Calculated properties

Task: estimate the DFT (PBEsol) result for orthorhombic PtHfSi in Imm2, orthorhombic.
Answer: mean atomic volume 16.2 Å³/atom
When PtHfSi (Pnma) is measured, the volume is 15.91 Å³/atom (diffraction).

Q: What does DFT (LDA) give for hexagonal Hf₂ZrB₆ in P6/mmm, hexagonal?
A: The mean atomic volume is 9.7 Å³/atom.

Task: estimate the AM05 result for tetragonal AgPd₂W in P4/mmm, tetragonal.
Answer: mean atomic volume 15.2 Å³/atom

Task: estimate the DFT (PBEsol) result for cubic ZnTe in F4̄3m, cubic (+1.5% biaxial strain in the (111) plane).
Answer: mean atomic volume 28.5 Å³/atom
Experimentally, unstrained ZnTe (F-43m) has a volume of 28.08 Å³/atom (diffraction).

Q: What does DFT (PBEsol) give for hexagonal Ta₃Te₄ in P6₃/m, hexagonal?
A: The mean atomic volume is 25.1 Å³/atom.

Q: What does DFT (PBEsol) give for tetragonal SrLi₄N₂ in I4₁/amd, tetragonal?
A: The mean atomic volume is 13.7 Å³/atom.

Task: estimate the DFT (PBEsol) result for rhombohedral BaSe in R3m, rhombohedral.
Answer: mean atomic volume 35.1 Å³/atom
In experiments on BaSe (Fm-3m), the volume is 35.94 Å³/atom (diffraction).

Q: What does SCAN+rVV10 give for rhombohedral HfMgO₃ in R3̄, rhombohedral?
A: The mean atomic volume is 11.2 Å³/atom.

Q: What does MACE-MPA-0 (machine-learned potential) give for orthorhombic Sc₄As₃Te in Cmmm, orthorhombic?
A: The mean atomic volume is 21.8 Å³/atom.

Q: What does vdW-DF-cx give for β-Ga2O3 in C2/m?
A: The mean atomic volume is 10.8 Å³/atom.
When Ga2O3 (C2/m) is measured, the volume is 10.44 Å³/atom (273 K, diffraction).

Task: estimate the hybrid DFT (HSE06) result for rhombohedral InZnAgBa in R3m, rhombohedral.
Answer: mean atomic volume 29.2 Å³/atom

Q: What does hybrid DFT (HSE06) give for tetragonal Ga₂MnBaGe in P4/mmm, tetragonal (+1.2% biaxial strain in the (100) plane)?
A: The mean atomic volume is 20.9 Å³/atom.

Task: estimate the DFT (r2SCAN) result for Ti2ZnGa in I4/mmm.
Answer: mean atomic volume 15.3 Å³/atom

Q: What does PET-OMAD-S (machine-learned potential) give for Cd2GeSn3Se6 in C2/m?
A: The mean atomic volume is 24.1 Å³/atom.

Q: What does PET-MAD-S 1.6+D3(BJ) (machine-learned potential) give for orthorhombic Na₄SeS in Pmmn, orthorhombic (2 + 2 superlattice)?
A: The mean atomic volume is 23.7 Å³/atom.

Task: estimate the PET-OMat-S (machine-learned potential) result for tetragonal InFeZr₂ in P4/mmm, tetragonal.
Answer: mean atomic volume 19.4 Å³/atom

Q: What does hybrid DFT (HSE06) give for L12-ordered Pt₃Co (-3% biaxial strain in the (001) plane)?
A: The mean atomic volume is 14.3 Å³/atom.
Experiment gives unstrained Pt3Co (Pm-3m) a volume of 14.06 Å³/atom (diffraction).

Task: estimate the DFT (PBEsol) result for HgPbSe2 in P-4m2.
Answer: mean atomic volume 33.8 Å³/atom

Task: estimate the rigid-ion Morse (force field) result for orthorhombic Zn₃MgO₄ in Cmmm, orthorhombic (-3.6% uniaxial strain along [100]).
Answer: mean atomic volume 9.0 Å³/atom

Task: estimate the DFT (PBEsol) result for Ba2AlBiO6 in Fm-3m.
Answer: mean atomic volume 13.3 Å³/atom

Q: What does DFT (LDA) give for hexagonal InCu₅ in P6̄2m, hexagonal?
A: The mean atomic volume is 12.4 Å³/atom.

Task: estimate the r²SCAN+D3(BJ) result for tetragonal In₂LiNaO₄ in I4̄, tetragonal.
Answer: mean atomic volume 14.1 Å³/atom

Task: estimate the DFT (PBEsol) result for NiB4 in R-3m.
Answer: mean atomic volume 7.2 Å³/atom

Q: What does r²SCAN+rVV10 give for orthorhombic Au₄MnTi in Cmmm, orthorhombic?
A: The mean atomic volume is 16.6 Å³/atom.

Task: estimate the DFT (PBEsol) result for TbCu2Al3 in P6/mmm.
Answer: mean atomic volume 16.3 Å³/atom

Task: estimate the DFT (PBEsol) result for tetragonal Zr₂BaAs₂ in I4/mmm, tetragonal.
Answer: mean atomic volume 25.3 Å³/atom

Task: estimate the vdW-DF3-opt1 result for rhombohedral Cu in R3̄m, rhombohedral.
Answer: mean atomic volume 11.3 Å³/atom
Measurements on Cu (Fm-3m) find a volume of 11.81 Å³/atom (diffraction).

Task: estimate the DFT (LDA) result for Sn4TiS4Se6 in P3m1 (at 1 GPa).
Answer: mean atomic volume 22.0 Å³/atom

Q: What does vdW-DF3-opt2 give for rhombohedral AlScO₃ in R3c, rhombohedral?
A: The mean atomic volume is 9.9 Å³/atom.
When AlScO3 (Pnma) is measured, the volume is 9.30 Å³/atom (293 K, diffraction).

Task: estimate the SevenNet-l3i5 (machine-learned potential) result for orthorhombic MnO in Cmc2₁, orthorhombic (remark: doubtful: it relaxed to a cell whose proportions differ from the given one's by over 8%).
Answer: mean atomic volume 14.1 Å³/atom
As measured, MnO (Fm-3m) has a volume of 11.02 Å³/atom (diffraction).

Task: estimate the rVV10 result for trigonal TiSTe in P3̄m1, trigonal (-4.5% biaxial strain in the (0001) plane).
Answer: mean atomic volume 21.9 Å³/atom

Q: What does hybrid DFT (HSE06) give for TaN in P63/mmc?
A: The mean atomic volume is 10.6 Å³/atom.
As measured, TaN (P63/mmc) has a volume of 9.89 Å³/atom (diffraction).